[DFT (r2SCAN)] In3La2Sn3 (space group Pmmm): width of the energy window where the principal components of Re ε differ in sign = 0.00 eV, C* (CIE L*C*h) = 5, CIE 1976 lightness (L*) = 87, CIELAB a* = 0.00, b* = 5, minimum principal-axis plasma energy ħω_p,min = 5.87 eV
[r2SCANh] n = 3 Ruddlesden–Popper O10Sr4Ti3: theoretical minimum direct energy gap = 3.46 eV, theoretical E_g (with SOC) = 3.12 eV, density = 5.10 g cm⁻³, decomposition energy ΔE_d (compound minus competing phases) = -1 meV/atom; vs measured: O10Sr4Ti3 (I4/mmm): band gap = 3.39 eV (film, 49.3 nm, in the basal plane, ellipsometry and reflectivity)
[DFT (r2SCAN)] rock-salt ScS (space group Fm-3m): volume per atom = 17.7 Å³/atom; vs measured: volume = 17.23 Å³/atom (diffraction)
[DFT (r2SCAN)] Ag2GaInTe4 (space group I-4): LTC in the direction of easiest heat flow at 300 K from the phonon Boltzmann equation at the r2SCAN level = 1.73 W/m·K